First-principles data

Formula & Space group & System & Theory & Remark & Result & experiment \\
\hline
I6 V1 Zr1 & P-31m, No. 162 & - & HSE06+D3(BJ) & not the ground state & largest spin moment on one atom 2.570 μB & - \\
Ti2Os & P-3m1 & - & SevenNet-l3i5 (machine-learned potential) & - & shear modulus (Hill average) 45.80 GPa; Young's modulus (Hill average) 127.3 GPa; elastic constant C11 253.0 GPa; elastic constant C12 164.9 GPa; elastic constant C13 159.6 GPa; elastic constant C33 258.1 GPa & - \\
Fe2 Ni1 Ta1 & P4/mmm, No. 123 & P = 2.5 GPa & PET-OMat-S (machine-learned potential) & - & volume 12.3 Å³ per atom & - \\
Cd1 Pb4 S2 Se3 & Imm2, No. 44 & - & mBEEF & - & energy of formation -0.44 eV per atom & - \\
Ag2CdSiSTe3 & Cm & - & rev-vdW-DF2 & - & bulk modulus 38 GPa & - \\
Na6Ga2As3P & Cm & - & DFT-PBEsol & - & transverse speed of sound in a polycrystal 1.824 km/s; elastic Debye temperature 210.6 K & - \\
Hf1 Mo1 P3 Ta1 & R3, No. 146 & - & DFT-PBEsol & - & shear modulus (Hill average) 128.2 GPa; Young's modulus (Hill average) 316.0 GPa; elastic constant C11 291.9 GPa; elastic constant C12 104.8 GPa; elastic constant C13 151.3 GPa; elastic constant C33 418.1 GPa & - \\
Co3Ni & Pm-3m & - & DFT (LDA) & - & volume 10.0 Å³ per atom & - \\
lead telluride & P63/mmc, No. 194 & under biaxial strain of +1.2% in the (11-20) plane & GFN1-xTB (tight binding) & without LO-TO splitting & top optical phonon 161 cm⁻¹ & unstrained PbTe (rocksalt, Fm-3m): highest zone-centre phonon = 31.46 cm⁻¹ (296 K, inelastic neutron scattering) \\
La1 Mg2 Pt4 Sc2 Y1 & C222, No. 21 & - & vdW-DF2 & - & energy of formation -1.13 eV per atom & - \\
Cd2 Se3 Te2 Zn3 & R3m, No. 160 & - & HISS+SOC & - & mean electron mass 0.13 electron masses & - \\
N1 Ti1 Zr3 & Pm-3m, No. 221 & - & DFT-r2SCAN & - & energy of formation -0.78 eV per atom & - \\